Computed values

| Crystal | Space group | Functional | Average volume per atom [Å³/atom] | experiment |
|---|---|---|---|---|
| SrP | C2/m | r2SCAN | 31.4 | SrP (P-62m): volume 28.14 Å³/atom (diffraction) |
| SnCuO2 | C2/m, monoclinic | r2SCAN+D3(BJ) | 16.5 | - |
| delafossite PdRhO2 | - | MACE-MPA-0 (machine-learned potential) | 12.6 | - |
| MoTi | Fd-3m, cubic | r2SCAN+SOC | 15.9 | - |